Simulation summary

The (010) surface plane of PbZnS2 (Cm, monoclinic) (t_film = 3.7 Å) was studied in HSE06@PBE, where its computed smallest direct gap equals 3.511 eV.
Within PBE+D3(BJ), a 2D form of In2SeS (R3m, rhombohedral) (2L) is found to have a computed smallest direct gap of 1.220 eV.
The (11-20) surface of Li3LaCSe (P3m1) (6.1 Å film) was studied in HSE06@PBE, where its computed smallest direct gap equals 1.687 eV.
BiSbTe3 (R-3m, rhombohedral) was studied in revPBE+D3(BJ) (remark: doubtful: the gap is so narrow that the bands may be crossed or inverted), where its computed smallest direct gap equals 0.097 eV.
Within GGA-PBE, the (11-20) surface plane of Zn2SSe (R3m, rhombohedral) (t_film = 3.9 Å) is found to have a computed smallest direct gap of 3.008 eV.
Within GGA-PBEsol, the (110) surface plane of Ti2N2O (Cmc21, orthorhombic) (t_film = 20.5 Å) is found to have a computed smallest direct gap of 2.100 eV.
Within HSEsol, RuIn3 (P42/mnm, tetragonal) is found to have a computed smallest direct gap of 1.121 eV.
The (110) surface plane of low-cristobalite GaPO4 (t_film = 5.0 Å) was studied in GLLB-SC, where its computed smallest direct gap equals 7.934 eV. In experiments on bulk GaPO4 (P3121), the band gap is 7.1 eV.
Within GGA-PBE, Y3C2I (P-3m1) is found to have a computed smallest direct gap of 0.342 eV.
Within r²SCAN, the (110) surface plane of AlTaO4 (I41md, tetragonal) (t_film = 4.6 Å) is found to have a computed smallest direct gap of 4.436 eV.
2H-CdI2 (P-3m1, trigonal) was studied in HSEsol, where its computed smallest direct gap equals 3.441 eV. When CdI2 (P63mc) is measured, the smallest direct gap is 3.8 eV (at an unstated temperature, by optical reflectivity, on a single crystal).
The (10-10) surface plane of Al2InN3 (P-3m1, trigonal) (t_film = 5.2 Å) was studied in HSE (remark: doubtful: the k-points may have missed a band edge, or a crossing of bands), where its computed smallest direct gap equals 0.318 eV.
Within GGA-PBEsol, the (110) surface of Pb2SeTe (Pmc21) (9.5 Å film) is found to have a computed smallest direct gap of 0.357 eV. Experiment gives bulk PbSe0.5Te0.5 (alloy, Fm-3m) a band gap of 0.3 eV (300 K, optical gap).
Within GGA-PBEsol, a 2D form of SnPtS4 (P2/m, monoclinic) (1 layer thick) is found to have a computed smallest direct gap of 1.732 eV.
Within GGA-PBEsol, the (11-20) surface plane of InAl4P2As3 (R3m, rhombohedral) (t_film = 4.0 Å) is found to have a computed smallest direct gap of 2.039 eV.
Within B3LYP, AlTaN2O (Cc) is found to have a computed smallest direct gap of 4.702 eV.
Within GGA-PBE, the (11-20) surface plane of MgCdZnTe3 (P3m1, trigonal) (t_film = 4.5 Å) is found to have a computed smallest direct gap of 2.316 eV.
The (001) surface plane of CaCl2-type CaBr2 (t_film = 10.8 Å) was studied in revTPSS, where its computed smallest direct gap equals 4.809 eV.
Within GGA-PBE, InBP2 (R3m, rhombohedral) (remark: doubtful: the gap is so narrow that the bands may be crossed or inverted) is found to have a computed smallest direct gap of 0.174 eV.
Within PBE0@PBE, cristobalite-type AlPO4 (I-4, tetragonal) is found to have a computed smallest direct gap of 8.236 eV.
Within LDA+U, the (10-10) surface plane of beta-CuCl (t_film = 6.6 Å) is found to have a computed smallest direct gap of 2.251 eV. In the lab, bulk CuCl (F-43m) shows a band gap of 3.4 eV.
Within GLLB-SC, the (10-10) surface plane of layered hexagonal AlN (t_film = 5.7 Å) is found to have a computed smallest direct gap of 3.821 eV. In experiments on AlN (F-43m), the smallest direct gap is 5.93 eV (film, spectroscopic ellipsometry).
The (100) surface plane of anatase HfO2 (I41/amd, tetragonal) (t_film = 6.0 Å) was studied in GGA-PBE, where its computed smallest direct gap equals 4.330 eV. Measurements on bulk HfO2 (phase not stated) find a smallest direct gap of 5.9 eV.
The (110) surface plane of beta-HgS (F-43m, cubic) (t_film = 16.7 Å) was studied in r²SCAN, where its computed smallest direct gap equals 0.516 eV. As measured, HgS (F-43m) has an optical gap of 0.54 eV (film, absorption edge from transmission and reflection).
Within r²SCAN, Mg2SnO4 (Pbam, orthorhombic) is found to have a computed smallest direct gap of 3.744 eV.
Within PBE0@PBE, the (100) surface plane of MgZn4S5 (I-4, tetragonal) (t_film = 8.6 Å) is found to have a computed smallest direct gap of 3.550 eV.
The (110) surface plane of zircon-type ZrSiO4 (t_film = 9.3 Å) was studied in HSE06@PBE, where its computed smallest direct gap equals 6.531 eV.
Within DFT-LDA, a sheet of BN (P-6m2) (3 layers) is found to have a computed smallest direct gap of 4.438 eV. When BN (hexagonal (layered), P63/mmc) is measured, the smallest direct gap is 6.42 eV (film, 300 K, photocurrent excitation spectroscopy).
Within revTPSS, SnHfO4 (I41md, tetragonal) is found to have a computed smallest direct gap of 2.466 eV.
Within PBE+D3, a 2D form of CdGeI6 (P312, trigonal) (2L) is found to have a computed smallest direct gap of 0.172 eV.
Within GGA-PBEsol, Ga3PAs2 (Pmn21, orthorhombic) is found to have a computed smallest direct gap of 0.790 eV.
The (100) surface plane of TeSe5 (C2, monoclinic) (t_film = 15.8 Å) was studied in PBE0@PBE, where its computed smallest direct gap equals 1.656 eV.